Calculated properties

Task: estimate the EAM (force field) result for the (10-10) surface of Ti3Co2Au3 (P-62m) (5.9 Å film).
Answer: γ<sub>surf</sub> 1.51 J/m^2

Task: estimate the r2SCAN meta-GGA result for the (1 1 0) face of B2 ScZn (slab thickness = 11.7 Å).
Answer: electron work function 3.93 eV

Q: What does r2SCAN meta-GGA give for the (0 0 1) face of Pb<sub>5</sub>S<sub>7</sub>Sn<sub>2</sub> (No. 2) (slab thickness = 9.2 Å)?
A: The conduction band minimum below the vacuum level is 3.87 eV.

Task: estimate the BEEF-vdW result for V<sub>Ge</sub><sup>×</sup> (next to 2 Si and 2 Sn) in ordered Sn<sub>0.25</sub>Si<sub>0.25</sub>Ge<sub>0.5</sub> (No. 6) (32-atom cell, μ<sub>i</sub> = μ<sub>i</sub>(pure element)) (remark: doubtful: it includes the strain energy of another functional's geometry).
Answer: energy of formation 1.20 eV

Task: estimate the PBEsol+DMFT result for the (0001) face of NiPd<sub>3</sub> (No. 194) (slab thickness = 8.8 Å).
Answer: highest long-lived on-site d-electron moment in the paramagnetic (PM) phase 0.931 Bohr magnetons and largest equal-time local magnetic moment of any d shell 1.047 Bohr magnetons

Q: What does r2SCAN meta-GGA give for ordered SrSe<sub>0.75</sub>Te<sub>0.25</sub> (No. 139)?
A: The average volume per atom is 32.7 Å3/atom.

Task: estimate the mBEEF result for Ta substituting for Mg in akimotoite (MgSiO3) (R-3) (1 in 8).
Answer: net magnetic moment of the simulation cell (spin only) 3 Bohr magnetons and largest local magnetic moment (spin contribution) 2.009 Bohr magnetons

Task: estimate the rev-vdW-DF2 result for W<sub>Nb</sub> in cubic perovskite BaNbO<sub>3</sub> (substitution level 1/7).
Answer: density of states N(E) averaged over approximately E<sub>F</sub> ± 0.4 eV 0.260 states/eV per atom

Q: What does DFT (PBEsol) give for a (11-20) film of AcNaTe<sub>2</sub> (~9 Å thick ({110} of the parent cubic lattice), outermost Ac replaced by Sb)?
A: The ionization potential is 5.07 eV.

Q: What does DFT (PBEsol) give for N<sub>O</sub> in zinc-blende beryllia (substitution level 1/27)?
A: The computed widest gap in the density of states around E<sub>F</sub> is 5.770 eV and the computed HOMO-LUMO gap is 0.000 eV.
When undoped BeO (wurtzite, P63mc) is measured, the band gap is 10.6 eV.

Task: estimate the PBEsol+DMFT result for O<sub>i</sub><sup>×</sup> in O<sub>4</sub>TaV (No. 13) (24-atom supercell).
Answer: highest long-lived on-site d-electron moment in the paramagnetic (PM) phase 1.947 Bohr magnetons and largest equal-time local magnetic moment of any d shell 2.186 Bohr magnetons

Q: What does PET-OMat-S+D3(BJ) (machine-learned potential) give for S<sub>3</sub>Se<sub>5</sub>Sn<sub>3</sub>Ti (No. 6)?
A: The incompressibility is 34 GPa.

Task: estimate the DFT (PBEsol) result for Zn<sub>Cd</sub> in Ag<sub>2</sub>CdSSnTe<sub>3</sub> (No. 8) (substitution level 1/4).
Answer: computed HOMO-LUMO gap 0.000 eV

Task: estimate the LDA+U result for a sheet of FeO<sub>6</sub>Pd<sub>2</sub> (No. 162) (3-layer stack).
Answer: electron work function 7.47 eV

Task: estimate the DFT (PBEsol) result for AsBSi<sub>2</sub> (No. 122).
Answer: lowest optical phonon frequency at Γ (imaginary shown as negative) 143.3 cm^-1

Task: estimate the HSE06 hybrid DFT result for V<sub>Ga</sub><sup>×</sup> (site 3 of 4) in Al<sub>2</sub>AsGa<sub>2</sub>N<sub>3</sub> (No. 1) (32-atom cell, μ<sub>i</sub> = μ<sub>i</sub>(pure element)) (remark: doubtful: it includes the strain energy of another functional's geometry).
Answer: energy of formation 0.43 eV

Q: What does MACE-MPA-0+D3(BJ) (machine-learned potential) give for the (0 1 0) face of AgCaLaTe<sub>3</sub> (No. 11) (slab thickness = 8.7 Å)?
A: The γ<sub>surf</sub> is 0.90 J/m^2.

Q: What does r2SCAN meta-GGA give for Ga<sub>Au</sub> in Ag<sub>2</sub>Au (No. 70) (substitution level 1/8)?
A: The density of states N(E) averaged over approximately E<sub>F</sub> ± 0.4 eV is 0.264 states/eV per atom.

Q: What does TASK give for Cl<sub>6</sub>SrTh (No. 148) (remark: doubtful)?
A: The hole conductivity effective mass (directional harmonic mean) is 4.317 m_0.

Task: estimate the DFT-LDA result for Au<sub>2</sub>GaMg (No. 194).
Answer: density of states N(E) averaged over approximately E<sub>F</sub> ± 0.2 eV 0.215 states/eV per atom

Q: What does PET-OMAD-S (machine-learned potential) give for V<sub>Y</sub><sup>×</sup> (next to 4 As and 2 Sb) in ordered YAs<sub>0.75</sub>Sb<sub>0.25</sub> (No. 65) (32-atom cell, μ<sub>i</sub> = μ<sub>i</sub>(pure element))?
A: The energy of formation is 5.20 eV.

Task: estimate the DFT (PBEsol) result for the (0 1 0) face of Hg<sub>2</sub>MgS<sub>3</sub> (No. 44) (slab thickness = 6.1 Å).
Answer: conduction band minimum below the vacuum level 4.42 eV

Q: What does DFT (PBEsol) give for CrV<sub>5</sub>W<sub>4</sub> (No. 123)?
A: The average volume per atom is 13.8 Å3/atom.

Q: What does r2SCAN+rVV10 give for the (11-20) surface of RbPdF6 (R-3m) (3.9 Å film)?
A: The density of states N(E) averaged over approximately E<sub>F</sub> ± 0.2 eV is 1.678 states/eV per atom.